Computed values

Formula  Symmetry  Case  Theory  Remark  Result  measured
CuHg3Co4S8  R-3m  -  PET-OMat-S (machine-learned potential)  -  bulk modulus B_0 75 GPa  -
MoAs2  Cmc21  (1 0 0) slab, 9.7 Å film  MS1  -  vacuum work function 4.1 eV  -
Y2Lu2As2SbBi  P2/m  -  PBEsol  -  formation energy from the elements -1.2 eV per atom  -
ZnCr2Te4  Fd-3m  neutral Zn interstitial (Zn_{i}), 28-atom cell  r2SCAN+rVV10  -  N(E) within ~0.4 eV of E_F 0.247 states/eV per atom; spin polarization near the Fermi level 90.97 %; total spin moment m_s of the cell 25.95 μB; largest local spin magnetic moment μ_spin 3.543 μB  -
K2ZrTaO6  Fm-3m  neutral vacancy on the Zr sublattice (V_{Zr}), 40-atom cell  r2SCAN  -  average displacement of first-nearest-neighbor atoms away from the defect site 0.075 angstrom; maximum change in position of a host atom 0.167 angstrom  -
Mg2PdAl  P63/mmc  (0001) surface, 17.2 Å film  r2SCAN  -  surface formation energy 0.8 J/m^2  -
TaCu2Al  P4/mmm  -  PET-OMat-S (machine-learned potential)  -  atomic volume 14 Å3/atom  -
In2TeMoO8  Cmmm  (010) surface, 6.9 Å film  r2SCAN+D3(BJ)-ATM  -  E_vac − E_VBM 5.8 eV  -
Ba2MnS3  Pnma  -  B3LYP  not the ground state  calculated widest DOS gap near the Fermi level E_F 2.914 eV; calculated energy separation between the highest filled and lowest empty states 2.914 eV; largest local spin magnetic moment μ_spin 4.340 μB  ordered moment = 3.38 μB (orthorhombic Pnma, single crystal, for Mn, 4 K, single-crystal neutron diffraction)
BeCdSe2  Pna21  -  r2SCAN  -  atomic volume 22 Å3/atom  -
CdHgZn3Se5  Imm2  (1 0 0) slab, 8.2 Å film  r2SCAN  doubtful: it includes the strain energy of another functional's geometry  surface formation energy 0.3 J/m^2  -
Bi3InSe6  Cmc21  (1 0 0) slab, 11.5 Å film  HSE12s  -  electron affinity 3.6 eV  -
breyite (CaSiO3)  P-1  Si-site Pd (Pd_{Si}) (site 2 of 3), 1 in 6  r2SCAN  -  ΔE_sub 10.1 eV  -
fcc Ru  -  substitutional Cu atom (Cu_{Ru}), 1 in 27  r2SCAN+rVV10  -  ΔE_sub 0.4 eV  -
Sr2PtH6  Cmce  neutral H interstitial (H_{i}), 36-atom cell  LDA  doubtful  total spin moment m_s of the cell 0.120 μB; largest local spin magnetic moment μ_spin 0.028 μB  -
NbPd2Al3  P4/mmm  (1 0 1) slab, 8.5 Å film  HSE06  -  calculated VBM–CBM gap 0.0 eV  -
HfTiMnRh  P4mm  (110) surface, 8.7 Å film  PBEsol+DMFT  -  largest local d moment surviving at long times in the paramagnet 2.445 μB; maximum equal-time d-shell moment 2.917 μB  -
minium (Pb3O4)  -  Pb-site Hf (Hf_{Pb}) (6-fold site), 1 in 12  SevenNet-l3i5 (machine-learned potential)  -  ΔE_sub -7.6 eV  -
CaNi4Ge6  I-42m  -  SevenNet-l3i5 (machine-learned potential)  -  atomic volume 16 Å3/atom  -
Nb5Ru6Pd  Immm  (0 1 0) slab, 10.1 Å film  HSEsol  doubtful: it includes the strain energy of another functional's geometry  surface formation energy 2.7 J/m^2  -
SrMgTiPt2  I-4m2  (1 0 0) slab, 4.3 Å film  r2SCAN+SOC  -  N(E) within ~0.2 eV of E_F 0.992 states/eV per atom  -
Ba3P2O8  R-3m  Sc substituting for Ba (6-fold site), 16.7% Sc  PBEsol  -  total spin moment m_s of the cell 1 μB  -
LaVO4  I41/a  -  HSE06  -  formation energy from the elements -3.1 eV per atom  -
Nb2RuB2  P4/mnc  -  r2SCAN  -  N(E) within ~0.4 eV of E_F 0.528 states/eV per atom  -
Ru3Ir2Co  P-3m1  -  BEEF-vdW  -  calculated VBM–CBM gap 0.0 eV  -
SnPSe3  Pc  P-site Ge (Ge_{P}) (site 1 of 2), 1 in 8  HSE06  doubtful: this method may have relaxed the cell to another structure than the given one  calculated widest DOS gap near the Fermi level E_F 2.152 eV; calculated energy separation between the highest filled and lowest empty states 0.000 eV  undoped SnPSe3 (Pc): band gap = 2.0 eV (77 K)
NiAgCu2  I4/mmm  (100) surface, 3.7 Å film  r2SCAN+rVV10  -  surface formation energy 1.7 J/m^2  -
MgAg2SiSSe3  Cm  (0 1 0) slab, 12.2 Å film  PBEsol  -  electron affinity 4.3 eV  -
LaCuS2  Pnma  -  PBEsol  -  atomic volume 22 Å3/atom  LaCuS2 (P21/c): volume = 20.70 Å³/atom (diffraction)
Li2SnF6  P42/mnm  (0 0 1) slab, 18.4 Å film  HSE06  -  electron affinity 2.6 eV  -
Pb3SnSe4  I4/mmm  neutral vacancy on the Se sublattice (V_{Se}) (next to 5 Pb and 1 Sn), 32-atom cell  PBE0+SOC  -  calculated energy separation between the highest filled and lowest empty states 0.000 eV  -
A15 Ti3Ir  Pm-3n  Ir-site Rh (Rh_{Ir}), 1 in 8  PBEsol  -  N(E) within ~0.4 eV of E_F 1.321 states/eV per atom  -